Calculated properties

Q: What does HSE06+D3(BJ) give for C₁₀H₁₂N₂ (No. 14) (external pressure of 0.5 GPa)?
A: The calculated smallest direct gap is 4.987 eV and the reciprocal of the direction-averaged inverse hole effective mass is 1.839 m₀.

Task: estimate the r2SCAN meta-GGA result for InB2N3 (P63/m) (at 3 GPa).
Answer: calculated smallest direct gap 2.181 eV

Task: estimate the LAK result for Al₄As₃In₃P₄ (No. 160) (external pressure of 6 GPa).
Answer: calculated smallest direct gap 1.861 eV

Task: estimate the DFT-LDA result for C₁₂H₁₆CdN₂O₈ (No. 12) (external pressure of 1.5 GPa).
Answer: calculated smallest direct gap 3.284 eV

Task: estimate the HSE06 hybrid DFT result for Hg₂MgSeTe₂ (No. 156).
Answer: calculated smallest direct gap 0.601 eV

Task: estimate the HSEsol result for InBr (indium(I) bromide) (No. 63) (ε_biax = -1.5% in the (010) plane).
Answer: calculated smallest direct gap 1.379 eV
In the lab, unstrained InBr (Cmcm) shows a smallest direct gap of 2.33 eV (2 K, polarised reflection).

Task: estimate the r2SCAN+rVV10 result for C₆H₁₀N₄O (No. 2).
Answer: calculated smallest direct gap 4.298 eV

Q: What does HSE06+D3 give for C₆H₁₂ (No. 14) (external pressure of 3 GPa)?
A: The calculated smallest direct gap is 8.640 eV.

Task: estimate the HISS result for Lu₂Ni₂O₇ (No. 227).
Answer: calculated smallest direct gap 2.411 eV, reciprocal of the direction-averaged inverse hole effective mass 0.686 m₀, modulus of rigidity (Hill average) 145.6 GPa, isotropic Young's modulus in the Voigt–Reuss–Hill (VRH) scheme 363.9 GPa, elastic stiffness constant C11 419.9 GPa and elastic stiffness constant C12 153.4 GPa

Task: estimate the GW (G₀W₀@r2SCAN) result for Cd₂MgTe₆Zn₃ (No. 8) (-2.25% biaxial strain parallel to (010), zero out-of-plane strain).
Answer: calculated smallest direct gap 2.196 eV

Q: What does HSE06 hybrid DFT give for OsP₄ (osmium tetraphosphide) (No. 20)?
A: The calculated smallest direct gap is 1.800 eV and the reciprocal of the direction-averaged inverse hole effective mass is 0.373 m₀.
In experiments on OsP4 (h, triclinic, P-1), the band gap is 0.6 eV (powder, 450 to 500 K, thermal gap, twice the resistivity activation energy, resistivity vs temperature).

Task: estimate the BLYP result for ordered Na₀.₈Li₀.₂I (No. 166).
Answer: calculated smallest direct gap 4.008 eV

Q: What does evGW@r2SCAN give for C₁₄H₄O₁₂ (No. 2)?
A: The calculated smallest direct gap is 5.205 eV.

Task: estimate the MS1 result for Br₂LiO₄Sb₃ (No. 38) (ε_biax = -1% in the (100) plane).
Answer: calculated smallest direct gap 2.810 eV

Task: estimate the GW (G₀W₀@HSE06) result for IrKS₂ (No. 164).
Answer: calculated smallest direct gap 2.700 eV

Task: estimate the r2SCAN+rVV10 result for C₅H₁₀N₂O₆ (No. 4).
Answer: calculated smallest direct gap 5.312 eV